Computed values

| formula | space group | system | method | remark | bulk modulus B [GPa] | lab value |
|---|---|---|---|---|---|---|
| Mn2PtZn | P4/mmm | - | SevenNet-l3i5 (machine-learned potential) | - | 108 | - |
| SnPb2Se3 | P-3m1 | - | DFT-PBE | - | 47 | - |
| PtNi | P4/mmm | in the unit cell of NiFe | PET-OMat-S (machine-learned potential) | - | 513 | - |
| Ni2Na | Fd-3m | - | DFT-PBEsol | - | 99 | - |
| ordered AuGaS1.5Se0.5 | Pm | - | PET-MAD-S 1.6 (machine-learned potential) | - | 74 | - |
| cubic perovskite AgNiF3 | - | - | DFT-PBEsol | doubtful | 110 | - |
| Sc2AlN3 | I4/mmm | - | PET-MAD-S 1.6 (machine-learned potential) | - | 201 | - |
| GaTlCs2F6 | Fm-3m | - | DFT-PBE | - | 34 | - |
| ordered Sn0.5Ge0.5S0.5Se0.5 | P3m1 | - | SevenNet-l3i5 (machine-learned potential) | - | 31 | - |
| Nb4Ta3N7 | I4/mmm | 57% unlike-species pairs, I4/mmm ordering | PET-OMat-S (machine-learned potential) | - | 300 | - |
| InAl4AsSb4 | R3m | - | MACE-MPA-0 (machine-learned potential) | - | 50 | - |
| GdV2Ge2 | I4/mmm | - | PET-OMat-S (machine-learned potential) | - | 112 | - |
| BiBeLi | P4/nmm | - | PET-OMat-S (machine-learned potential) | - | 35 | - |
| platinum (Pt) | - | - | rSCAN | - | 272 | bulk modulus 278.3 GPa (298 K, isothermal) |
| cadmium(II) selenide (CdSe) | F-43m | in the unit cell of CdS | DFT (r2SCAN) | - | 90 | unstrained CdSe (wurtzite, P63mc): bulk modulus 53 GPa |
| dicesium sodium yttrium hexachloride (Cs2NaYCl6) | Fm-3m | - | PET-OMat-S+D3(BJ) (machine-learned potential) | - | 20 | - |